Calculations on ordered Mg₀.₂₅Cd₀.₇₅S₀.₅Se₀.₅ [P3m1, trigonal] (at the lattice parameters of MgZn₃S₂Se₂) with PET-MAD-S 1.6 (machine-learned potential) yield a lowest optical phonon at the zone centre (negative if imaginary) of -29.92 cm⁻¹.

With DFT-PBE, we obtain for Hf3TiN4 [I4/mmm] (+2.4% biaxial strain in the (001) plane) a lattice constant a of 4.590 Å, a lattice constant c of 8.866 Å, a density of 11.37 g/cm³, a mean distance to the nearest neighbour of 2.215 Å, a shortest distance from N to its first shell of neighbours of 2.210 Å and a longest distance from N to its first shell of neighbours of 2.295 Å.

In experiments on AlCl3 (C2/m), a = 5.914, b = 10.234, c = 6.148 Å (diffraction structure refinement, on the paper's own axes). In experiments on AlCl3 (C2/m) at ambient pressure, the density is 2.44 g/cm³ (given as relative density). With PBE+D3(BJ), we obtain for AlCl3 [C2/m] (at 2 GPa) a lattice constant a of 5.843 Å, a lattice constant b of 10.11 Å, a lattice constant c of 5.905 Å, a density of 2.684 g/cm³, a mean distance to the nearest neighbour of 2.313 Å and a shortest distance from Al to its first shell of neighbours of 2.312 Å.

Calculations on Mg5S2Se2Te [Imm2] with DFT-PBEsol (remark: doubtful) yield a hole mass (harmonic mean over directions) of 0.535 m_e.

Experimentally, ClLi (Fm-3m) has a volume of 17.00 Å³/atom (diffraction). Calculations on wurtzite ClLi with DFT-PBEsol yield a volume of 20.1 Å³ per atom.

With DFT-PBEsol, we obtain for SrTaP2Cl [Ima2] (+2.4% biaxial strain in the (001) plane) an energy relative to the unstrained cell of 9.541 meV/atom and a mean in-plane stress, positive in tension of 2.752 GPa.

With vdW-DF-C09, we obtain for O₂Si [P6₂22, hexagonal] (remark: doubtful: it includes the strain energy of another functional's geometry) an energy relative to the P21 structure of -33.04 meV/atom.

Calculations on GaSn [Imm2, orthorhombic] (under biaxial strain of +1% in the (001) plane) with DFT-PBE yield a volume of 24.1 Å³ per atom.

Calculations on Tl2Al2SSe3 [P3m1] with DFT-HSE06 yield a calculated band gap of 1.36 eV.

With DFT-PBE, we obtain for CrV3O6 [R3] a density of 4.989 g/cm³, a mean distance to the nearest neighbour of 1.984 Å, a lattice constant a of 4.996 Å and a mean distance from the V site to its first shell of neighbours of 2.018 Å.

With DFT (LDA), we obtain for Ca3GeS [Pnma] a hole mass (harmonic mean over directions) of 0.768 m_e and an energy relative to the Imma structure of -67.89 meV/atom.

With DFT (LDA), we obtain for CuSbF4 [Cmmm] (remark: doubtful) a lowest optical phonon at the zone centre (negative if imaginary) of -63.85 cm⁻¹.

Calculations on Sn4S7Te [R3m] (+1% biaxial strain in the (0001) plane) with DFT-PBEsol yield a volume of 24.6 Å³ per atom.

Calculations on GeN₂OSi [Cm, monoclinic] with GLLB-SC (remark: doubtful) yield a hole mass (harmonic mean over directions) of 2.971 m_e.

Calculations on GeHfO₈Zr₂ [P-4m2, tetragonal] with DFT-PBEsol yield a density of 7.194 g/cm³, a mean distance to the nearest neighbour of 2.008 Å, a lattice constant a of 3.513 Å, a lattice constant c of 10.51 Å and a mean distance from the Ge site to its 4 nearest neighbours of 1.965 Å.

With SCAN, we obtain for NbP [P-6m2, hexagonal] a volume of 15.9 Å³ per atom.

With DFT-HSE06, we obtain for Cd₅O₆Zn [P-3m1, trigonal] (under 10 GPa pressure) (remark: doubtful: the step to a band edge, which was taken from another method's bands, may not hold here) a calculated smallest direct gap of 1.230 eV.

In the lab, La2O3 (C-form, Ia-3) shows an optical gap of 5.6 eV (film, onset of strong absorption, UV absorption edge). Calculations on hexagonal La2O3 [P-3m1] (+2% uniaxial strain along [0001]) with r2SCAN+D3(BJ) yield a calculated smallest direct gap of 4.358 eV.

With GFN1-xTB (tight binding), we obtain for ordered Hf₀.₂₅Ti₀.₇₅O₂ [Pmmm, orthorhombic] (-0.8% [010] uniaxial strain) an energy relative to the unstrained cell of 0.533 meV/atom and a uniaxial stress, positive in tension of -2.168 GPa.

Calculations on Be₃La₂Sb₄ [P-6m2, hexagonal] with DFT-PBEsol yield a formation energy of -0.26 eV per atom.

Calculations on F₂HSc [P4/mmm, tetragonal] with MS2 yield a volume of 15.8 Å³ per atom.

With rev-vdW-DF2, we obtain for AgAl₃La [I4mm, tetragonal] a volume of 21.0 Å³ per atom.

Calculations on B₄Co₃Ni₅ [Amm2, orthorhombic] (under 8 GPa pressure) with SCAN yield a net magnetic moment of 0.40 μB per atom.

Experiment gives AsGa (F-43m) a longitudinal speed of sound of 5150 m/s, or 5.15 km/s, a transverse speed of sound of 3.35 km/s (single crystal, 300 K, piezoelectrically active shear mode) and a Debye temperature of 344 K (0 K). Calculations on wurtzite AsGa with DFT (LDA) yield a longitudinal speed of sound in a polycrystal of 4.965 km/s, a transverse speed of sound in a polycrystal of 2.879 km/s and an elastic Debye temperature of 339.6 K.